CaAg2In (space group Fm-3m), at 4.5 GPa / r2SCAN-L / density of states within about 0.2 eV of the Fermi level 0.428 states/eV per atom / mean Fermi velocity 7.981 10⁵ m/s
orthorhombic Ti$_3$MoSi$_2$ (space group Fmm2), ε = +2% along [010], all other strain components zero / DFT-r2SCAN / lowest optical phonon at the zone centre (negative if imaginary) 162.8 cm⁻¹
rhombohedral Na$_2$SnGeCl$_6$ (space group R3), ε = -1.5% along [1$\bar{1}$00], all other strain components zero / DFT-PBEsol / static permittivity 12.5
monoclinic BiSc$_3$Se$_6$ (space group Pm) / r2SCAN+D3(BJ) / volume 25.3 Å³ per atom
monoclinic NaIn$_2$GaI$_4$ (space group P2/m), uniaxial [001] strain of +1.5% / TPSSh / theoretical smallest direct gap 1.919 eV
monoclinic InAl$_3$P$_3$As (space group Pm) / DD-RSH-CAM / theoretical band gap 2.22 eV
tetragonal Sr$_2$AgAl (space group P4/mmm) / DFT-PBEsol / energy of formation -0.15 eV per atom
cubic MgZrIrRh (space group F$\bar{4}$3m), fixed MgTiIrRh cell / DFT-r2SCAN / lowest optical phonon at the zone centre (negative if imaginary) 193.0 cm⁻¹ / electron-phonon coupling constant λ 0.050 / electrons' mean free path at 300 K 59.52 nm
orthorhombic CuHg$_2$AlSe$_2$S$_2$ (space group Fmm2) / PET-OMAD-S (machine-learned potential) / energy of formation -0.44 eV per atom
VIr3 (space group Pm-3m) / DFT-PBEsol / lowest optical phonon at the zone centre (negative if imaginary) 123.5 cm⁻¹
tetragonal La$_2$AsSb (space group P4/mmm) / DFT-r2SCAN / lattice constant a 4.519 Å / lattice constant c 6.396 Å / density 6.032 g/cm³ / mean distance to the nearest neighbour 3.196 Å
As2Se3 (space group P-3m1) / r2SCAN+D3(BJ) (remark: without LO-TO splitting) / top optical phonon 262 cm⁻¹
cubic Sr$_2$LuPO$_6$ (space group Fm$\bar{3}$m), Fm-3m starting geometry / TPSS / volume 11.7 Å³ per atom
Mg2CdSe3 (space group Cc) / DFT-HSE06 / theoretical band gap 2.87 eV
V2MoO8 (space group Cmm2), -2% biaxial strain in the (001) plane / DFT-PBEsol (remark: doubtful: two programs disagree under PBEsol) / volume 13.1 Å³ per atom [experiment: unstrained V2MoO8 (Cmm2): volume 13.18 Å³/atom (diffraction)]
Ta2WTi (space group Fm-3m) / RPA@r2SCAN / energy of formation 0.01 eV per atom
trigonal Sr$_2$PbS$_3$ (space group P$\bar{3}$m1) / DFT-PBEsol (remark: without LO-TO splitting) / top optical phonon 255 cm⁻¹
rhombohedral NiSe (nickel monoselenide) (space group R$\bar{3}$m), fixed NiTe cell / rVV10 (remark: without LO-TO splitting) / top optical phonon 253 cm⁻¹
tetragonal ZrNbW$_2$Ge$_2$ (space group P4mm) / HSEsol / lowest optical phonon at the zone centre (negative if imaginary) 108.9 cm⁻¹
rhombohedral PbRhF$_6$ (space group R$\bar{3}$) / DFT-PBEsol / transverse speed of sound in a polycrystal 1.321 km/s / elastic Debye temperature 173.4 K
cubic TiRuAl$_2$ (space group F$\bar{4}$3m) / DFT-HSE06 (remark: without LO-TO splitting) / top optical phonon 388 cm⁻¹
rhombohedral MgHgIrCu$_3$ (space group R3m) / DFT-PBEsol / density of states within about 0.4 eV of the Fermi level 0.442 states/eV per atom / highest zone-centre vibration of the computed cell 318.9 cm⁻¹ / energy of mixing from Mg2IrCu3 and Hg2IrCu3 in the R-3m structure -41.15 meV/atom
hexagonal tungsten monocarbide, (11$\bar{2}$0) in-plane biaxial strain of -1.5% / DFT-r2SCAN / density of states within about 0.2 eV of the Fermi level 0.136 states/eV per atom / energy relative to the unstrained cell 13.54 meV/atom / mean in-plane stress, positive in tension -14.36 GPa
tetragonal HfFeNiSi$_2$ (space group I$\bar{4}$m2) / optPBE-vdW / bulk modulus 179 GPa